First-principles data

PBEsol run on ferroelectric orthorhombic zirconium(IV) oxide, substitutional S impurity at the O site (3-fold site), 1 in 16 finished: energy of substitution = 4.63 eV
PBE run on CuPd3 (Pm-3m) finished: compression modulus = 165 GPa
AM05 run on ilmenite cadmium metastannate, (11-20) surface plane, 8.2 Å film finished: conduction band minimum below the vacuum level = 5.52 eV
LDA run on ordered GeS0.5Se0.5 (Pmc21, No. 26), free-standing 2D crystal, 1 layer finished: ionization potential = 4.88 eV; vs lab value: GeS0.5Se0.5 (alloy, Pnma): ionisation energy = 5.6 eV (XPS)